Pd$_{4}$S in P$\bar{4}$2$_{1}$c, uniaxial strain ε = +2.4% along [100] by AM05 → density of states within about 0.2 eV of the Fermi level 0.548 states/eV per atom
TaMo$_{2}$SiC$_{4}$ in P3m1 by SevenNet-l3i5 (machine-learned potential) (remark: doubtful: it relaxed to a cell whose proportions differ from the given one's by over 8%; without LO-TO splitting) → top optical phonon 806 cm⁻¹
Nb3Mo2Ru in P4/mmm by optB88-vdW → volume 16.5 Å³ per atom
Rh$_{2}$PdAuNi$_{4}$Ge$_{4}$ in I4mm, +1.6% (001) biaxial strain by r2SCAN+SOC → theoretical band gap 0.00 eV
WMoN in P4/nmm by r2SCAN+SOC → density of states within about 0.2 eV of the Fermi level 0.405 states/eV per atom
ordered Mn$_{2}$Ga$_{0.5}$Al$_{0.5}$ in Cmmm by DFT-PBEsol → density of states within about 0.2 eV of the Fermi level 0.945 states/eV per atom, shear modulus (Hill average) 123.3 GPa, Young's modulus (Hill average) 313.7 GPa, Poisson's ratio (Hill average) 0.272, longitudinal speed of sound in a polycrystal 7.106 km/s, transverse speed of sound in a polycrystal 3.979 km/s
Ba$_{3}$Sb$_{2}$S$_{4}$Te$_{2}$ in R$\bar{3}$m by r2SCAN+rVV10 → hole mass (harmonic mean over directions) 1.716 m_e
Mg3Cu2Se5 in R-3m by SOGGA → volume 18.4 Å³ per atom
Ga$_{2}$NP in P3m1 by DFT-PBEsol → volume 15.5 Å³ per atom
Fr$_{2}$RhF$_{5}$ in P4/mmm, -2% (001) biaxial strain by DFT-PBEsol → net moment 0.02 μB per atom
CuHf$_{2}$P$_{3}$ in P$\bar{4}$m2 by DFT-HSE06 → volume 16.5 Å³ per atom
WTi$_{4}$ in C2/m, lattice parameters set to WMo$_{4}$ values by DFT-r2SCAN → density of states within about 0.2 eV of the Fermi level 1.260 states/eV per atom
YCu$_{2}$Al$_{3}$ in P6/mmm by DFT-PBEsol → elastic constant C33 218.2 GPa, elastic constant C44 84.28 GPa, Poisson's ratio (Hill average) 0.218, longitudinal speed of sound in a polycrystal 6.382 km/s, transverse speed of sound in a polycrystal 3.830 km/s, elastic Debye temperature 498.4 K
Rh$_{3}$Ag$_{2}$Sb in P$\bar{3}$m1, +2.4% (0001) biaxial strain by DFT-r2SCAN → strain normal to the (0001) plane -1.494 %
ordered PbS$_{0.75}$Se$_{0.25}$ in P4/mmm by DFT-PBEsol → bulk modulus 58 GPa
Ba$_{2}$LaZrO$_{6}$ in C2/m by PET-MAD-S 1.6 (machine-learned potential) (remark: without LO-TO splitting) → top optical phonon 648 cm⁻¹
LiLaSTe in P3m1 by HISS → theoretical smallest direct gap 3.875 eV, hole mass (harmonic mean over directions) 0.502 m_e, shear modulus (Hill average) 17.02 GPa, Young's modulus (Hill average) 44.36 GPa, elastic constant C11 79.06 GPa, elastic constant C12 27.64 GPa
Sr2TiGaN in P4/mmm by DFT-PBEsol → net moment 0.19 μB per atom
CsCl-type VRu, -3% (111) biaxial strain by DFT-PBEsol → theoretical band gap 0.00 eV [measured: unstrained VRu (CsCl type, Pm-3m): band gap 0 eV (a metal, no gap)]
NiAs-type ScTe by DFT-HSE06 → density of states within about 0.2 eV of the Fermi level 0.515 states/eV per atom
ScRh2In in Fm-3m by r2SCAN+SOC → volume 16.3 Å³ per atom
Sc3In2YN6 in P2/m by DD-PBE0 → theoretical band gap 1.43 eV
3R-CuInO$_{2}$ by DFT (LDA) → volume 13.4 Å³ per atom [measured: volume 13.60 Å³/atom (diffraction)]
SrPbSn$_{2}$O$_{6}$ in R3, uniaxial strain ε = +0.8% along [0001] by DFT-PBEsol → theoretical smallest direct gap 2.672 eV